{"formula": "OsRuRh8", "sg": "P2/m", "case": "-3% biaxial strain in the (100) plane", "xc": "HSE", "calculated VBM–CBM gap [eV]": 0.00}
{"formula": "HgMg₃S₆Zn₂", "sg": "Cm, no. 8", "xc": "evGW@r2SCAN", "calculated VBM–CBM gap [eV]": 3.66}
{"formula": "Br₂H₂Se₂TiZr", "sg": "R3m, no. 160", "xc": "rVV10", "calculated VBM–CBM gap [eV]": 1.18}
{"formula": "C2H8CdI2N4Te2", "sg": "P21/c", "xc": "rVV10", "calculated VBM–CBM gap [eV]": 1.96}
{"formula": "CHf₂Se MAX phase", "case": "+2.4% (0001) biaxial strain", "xc": "r²SCAN", "calculated VBM–CBM gap [eV]": 0.00}
{"formula": "B₄GaP₄Sb", "sg": "Imm2, no. 44", "xc": "GGA-PBEsol", "calculated VBM–CBM gap [eV]": 0.00}
{"formula": "Nd2Co2Al", "sg": "Immm", "case": "at 5 GPa", "xc": "GGA-PBEsol", "calculated VBM–CBM gap [eV]": 0.00}
{"formula": "Ba10N4SeS3", "sg": "P1", "xc": "HSE", "calculated VBM–CBM gap [eV]": 1.52}
{"formula": "Li3In2", "sg": "R-3m", "case": "+0.5% biaxial strain in the (0001) plane", "xc": "GGA-PBEsol", "calculated VBM–CBM gap [eV]": 0.00}
{"formula": "AgCNO", "sg": "Cm, no. 8", "xc": "sX-LDA", "calculated VBM–CBM gap [eV]": 3.08}
{"formula": "CMnN₂", "sg": "P6₃/mmc, no. 194", "case": "using the CoCN₂ cell parameters", "xc": "HSE", "remark": "doubtful", "calculated VBM–CBM gap [eV]": 0.35, "observed": "unstrained CMnN2 (R-3m): band gap = 3.4 eV (powder, 295 K, N K-edge X-ray emission and absorption)"}
{"formula": "palmierite-type O₈Sr₃V₂", "case": "+0.75% [11̄00] uniaxial strain", "xc": "r²SCAN", "calculated VBM–CBM gap [eV]": 4.04, "observed": "unstrained O8Sr3V2 (R-3m): optical gap = 3.75 eV (powder, diffuse reflectance edge)"}
{"formula": "MoTe₈W₃", "sg": "Cm, no. 8", "xc": "HSE12s", "calculated VBM–CBM gap [eV]": 0.00}
{"formula": "wurtzite-derived Mg₂N₃Sb", "xc": "GW (G₀W₀@PBEsol)", "calculated VBM–CBM gap [eV]": 2.65}
{"formula": "Al₂Co₄TaTi", "sg": "P4/mmm, no. 123", "xc": "PBEsol+SOC", "calculated VBM–CBM gap [eV]": 0.00}
{"formula": "S₄Te₂Zr₃", "sg": "P3m1, no. 156", "xc": "HSE06+D3(BJ)", "calculated VBM–CBM gap [eV]": 0.00}